Simulation summary

Calculations on In2Al2As3Sb in Pmm2 with DFT (r2SCAN) yield a computed bandgap of 0.77 eV.
Calculations on Fe3 Ge1 in Pm-3m, #221 (-2% strain applied along the [111] axis) with BEEF-vdW yield a density of electronic states g(E) within roughly 0.2 eV on either side of the Fermi level of 0.795 states/eV per atom, an average Fermi velocity of 2.605 10⁵ m/s, an electron spin polarization in an energy window around E_F of -40.75 %, a maximum spin magnetic moment on a single atom of 2.228 Bohr magnetons, a strain energy E_s of 4.119 meV atom⁻¹ and a uniaxial normal stress (compression negative) of -5.449 GPa. In experiments on unstrained Fe3 Ge1 (Pm-3m), the ordered moment is 2.2 μB (for Fe, magnetization and Mossbauer spectroscopy).
Calculations on CuMn2SnO6 in R3 with DFT (r2SCAN) yield a density of electronic states g(E) within roughly 0.2 eV on either side of the Fermi level of 0.494 states/eV per atom, an electron spin polarization in an energy window around E_F of 100 % and a maximum spin magnetic moment on a single atom of 3.707 Bohr magnetons.
Calculations on YPt2Pd in P4/mmm with hybrid DFT (HSE06) yield a stiffness matrix element C13 of 127.8 GPa, a stiffness matrix element C33 of 237.8 GPa, a stiffness matrix element C44 of 86.03 GPa, a ν_VRH of 0.307, a speed of sound (longitudinal, polycrystalline) of 4.305 km s⁻¹ and a speed of sound (shear waves, polycrystal) of 2.270 km s⁻¹.
With SevenNet-l3i5 (machine-learned potential), we obtain for B1 Ca2 Pt1 in R3m, #160 a stiffness matrix element C44 of 5.72 GPa, a ν_VRH of 0.346, a speed of sound (longitudinal, polycrystalline) of 3.416 km s⁻¹, a speed of sound (shear waves, polycrystal) of 1.656 km s⁻¹ and a θ_D^el of 193.7 K.
With DFT (r2SCAN), we obtain for Be1 Cd1 Se1 Te1 in Pmm2, #25 (ε_biax = +0.5% in the (100) plane) a V/N of 25.6 Å^3/atom.
With DFT-PBEsol, we obtain for C1 N1 Ti2 V2 in Pm, #6 (remark: doubtful: it relaxed to a cell whose proportions differ from the given one's by over 8%) a B_0 of 221 GPa.
Calculations on La2 O2 Se1 in I4/mmm, #139 (ε_biax = +0.5% in the (001) plane) with DFT-PBEsol yield a min. optical phonon freq. at Γ (imag. as negative) of 72.93 cm⁻¹, a lattice thermal conductivity at room temperature, averaged over x, y and z of 8.263 W/(m K), a lattice contribution to the thermal conductivity normal to the c axis at room temperature of 10.27 W/(m K), a lattice contribution to the c-axis thermal conductivity at room temperature of 4.250 W/(m K) and a Tr(κ_L)/3 at room temperature with zero isotopic mass variance of 8.418 W/(m K).